Simulation summary

| Formula | Space group | Case | Functional | Remark | Volume [Å³/atom] | measured |
|---|---|---|---|---|---|---|
| VMnIrNi | Pmmm | - | r2SCAN+rVV10 | doubtful | 13 | - |
| V₄W₃ | R3̄m, rhombohedral | - | MACE-MPA-0 (machine-learned potential) | - | 15 | - |
| C₄N₅Se₃ | P1̄, triclinic | under 4.5 GPa pressure | HSE06+D3(BJ) | - | 12 | - |
| AlW₅ | C2/m, monoclinic | - | EAM (force field) | - | 16 | - |
| Ir₇Sn | Fm3̄m, cubic | - | GFN1-xTB (tight binding) | - | 15 | - |
| AlFe₄Si₂V | R3m, rhombohedral | ordered R3m structure with 25% unlike-atom pairs | DFT (PBEsol) | - | 11 | - |
| ordered ZnS₀.₅Se₀.₂₅Te₀.₂₅ | P3m1, trigonal | - | Stillinger-Weber (force field) | - | 23 | - |
| TaNbZn4Tl2 | P4/mmm | -1% biaxial strain in the (110) plane | DFT (PBEsol) | - | 17 | - |
| Ruddlesden-Popper barium orthostannate | - | - | r2SCAN meta-GGA | - | 16 | volume 16.17 Å³/atom (diffraction) |
| InLaOSe₂ | P4/nmm, tetragonal | - | MACE-MPA-0 (machine-learned potential) | - | 23 | - |
| IrBiS | P213 | -1.2% uniaxial strain along [001] | DFT (PBEsol) | - | 19 | - |
| Cr₂Hf₃In₃ | Immm, orthorhombic | ↑↓↑↓ spin stacking of (110) planes | DFT (PBEsol) | - | 19 | - |
| Au₂La₃ | R3̄c, rhombohedral | - | r2SCAN meta-GGA | - | 30 | - |
| Ni₉ScY₂ | R3̄m, rhombohedral | - | DFT (PBEsol) | - | 13 | - |
| Al₄CoCu₄Ni | Cm, monoclinic | ε_[001] = +0.5%, uniaxial | PET-OMat-S (machine-learned potential) | - | 13 | - |
| ordered GaAs₀.₇₅Sb₀.₂₅ | P4̄3m, cubic | - | PET-OMAD-S (machine-learned potential) | - | 24 | - |
| reidite (ZrSiO4) | I41/a | at 4 GPa | DFT (PBEsol) | - | 10 | ZrSiO4 (I41/a) at ambient pressure: volume 10.09 Å³/atom (diffraction) |
| K2ZrTaN6 | I4/mmm | - | PET-MAD-S 1.6 (machine-learned potential) | - | 15 | - |
| Cu₂GeO₄Pb | I222, orthorhombic | - | HSE06 hybrid DFT | - | 13 | - |
| CoNiPt₆ | P4/mmm, tetragonal | - | DFT-LDA | - | 14 | - |
| Al₂PtTi | P2₁/m, monoclinic | - | PET-OMat-S (machine-learned potential) | - | 15 | - |
| O₁₀Sn₃Sr₄ | I4/mmm, tetragonal | - | MACE-MPA-0 (machine-learned potential) | - | 14 | - |
| GaBSb2 | R3m | - | PET-OMat-S (machine-learned potential) | - | 24 | - |
| C₃Si₂ | C2/m, monoclinic | - | PET-MAD-S 1.6+D3(BJ) (machine-learned potential) | - | 10 | - |